PBEsol predicts that the neutral H_i defect in Fe3Ir (space group P4/mmm) (32-atom cell) has a D(E) averaged from about 0.4 eV below to about 0.4 eV above EF of 0.822 states/eV per atom, a spin polarization near EF of -10.12 %, a net spin magnetic moment per cell of 69.54 μB and a maximum spin magnetic moment on a single atom of 2.745 μB.
r2SCAN gives the N_O defect in Ba2ZrRuO6 (space group I4/mmm) (1 in 18) a unit-cell edge length a of 5.807 Å, a c lattice constant of 8.196 Å, an average bond length at the dopant site (2 nearest neighbors) of 2.020 Å and a relative variation of the volume per atom of 0.443 %.
LDA predicts that a thin film exposing the (010) face of Ce2Ru2Al (about 10 Å thick, with La for the outermost Ce) has a D(E) averaged from about 0.2 eV below to about 0.2 eV above EF of 0.986 states/eV per atom.
PBEsol gives the Se_Te defect in a sheet of tungsten(IV) telluride (12.5% Se) (remark: doubtful) an IP of 4.8 eV.
PBEsol+D3 gives the (100) surface plane of In2GaAl2Sb5 (space group I-4m2) (8.9 Å film) (remark: doubtful: it includes the strain energy of another functional's geometry) a surface formation energy of 0.7 J m-2.
HSE06 predicts that the (11-20) surface plane of Rh3NiGa2 (space group P-3m1) (8.4 Å film) has a calculated VBM–CBM gap of 0.0 eV.
r2SCAN+rVV10 gives a neutral Te vacancy in AgNiTe2 (space group R-3m) (28-atom cell, from the pure elements) (remark: doubtful: it includes the strain energy of another functional's geometry) an E_form of 1.3 eV.
optB88-vdW gives the (110) surface plane of Au8Sb (space group I4/mmm) (12.6 Å film) a workfunction of 5.4 eV.
HSE06 gives the (100) surface plane of strontium trisulfide (space group P-421m) (13.3 Å film) an electron affinity χ of 3.4 eV.
HSE06 gives the (100) surface plane of RbCrI3 (space group C2/m) (13.6 Å film) (remark: doubtful: the cell's symmetry or starting geometry may have kept it from a lower structure) a surface formation energy of 0.1 J m-2.
MACE-MPA-0 (machine-learned potential) gives PtNi6Zn2 (space group C2/m) a K0 of 177 GPa.
r2SCAN+D3(BJ)-ATM predicts that the (001) surface plane of LiBeN (space group P21/c) (7.1 Å film) has a calculated VBM–CBM gap of 1.7 eV.
MEAM (force field) predicts that the (10-10) surface of FePt5 (space group P-62m) (4.1 Å film) has a surface formation energy of 2.4 J m-2.
MACE-MPA-0 (machine-learned potential) gives Zr8Ga3Co (space group P422) a vt (polycrystal) of 2.089 km s⁻¹ and a Debye characteristic temperature from elastic data of 258.1 K.
rVV10 gives the (001) surface plane of Ta4SiSe8 (space group F-43m) (15.5 Å film) a D(E) averaged from about 0.2 eV below to about 0.2 eV above EF of 0.351 states/eV per atom.
SG4 gives the (001) surface plane of ScRhAs (space group Pnma) (7.5 Å film) (remark: doubtful: it includes the strain energy of another functional's geometry) a surface formation energy of 1.9 J m-2.
HSE06 predicts that the neutral V_Hg defect (next to 1 S, 1 Se and 2 Te) in Hg4SSe2Te (space group P1) (32-atom cell, from the pure elements) (remark: doubtful: it includes the strain energy of another functional's geometry) has an E_form of 2.2 eV.
HSE12s+SOC gives the (010) surface of In2SnTeO8 (space group Cmmm) (3.5 Å film) an electron affinity χ of 5.0 eV.
PBEsol gives MoRuAl (space group I4mm) a lowest optical-branch frequency at the BZ center (negative for an imaginary mode) of 241.6 1/cm.
rev-vdW-DF2 gives the (101) surface plane of Nb4SiBi2 (space group I4/mcm) (11.1 Å film) (remark: doubtful: it includes the strain energy of another functional's geometry) a surface formation energy of 1.7 J m-2.
r2SCAN+SOC predicts that the Cd_Au defect in Ca4AuAg2In (space group R-3m) (1 in 4) has a D(E) averaged from about 0.4 eV below to about 0.4 eV above EF of 0.551 states/eV per atom.
r2SCAN gives Mn2IrPtSn2 (space group P-4m2) (remark: doubtful) a total magnetic moment per atom of 1.3 μ_B/atom. Experiment gives MnPt0.5Ir0.5Sn (alloy, cubic half-Heusler, F-43m) a saturation moment per atom of 0.9267 μB (5 K, SQUID-VSM isothermal magnetisation).
HSE06 predicts that the neutral V_N defect (next to 1 Hf and 5 Ti) in HfTi2N3 (space group P4/nmm) (48-atom cell, from the pure elements) (remark: doubtful: it includes the strain energy of another functional's geometry) has an E_form of 2.9 eV.
r2SCAN gives Ba6Pd2Zn (space group P-31m) a formation energy per atom of -0.3 eV atom⁻¹.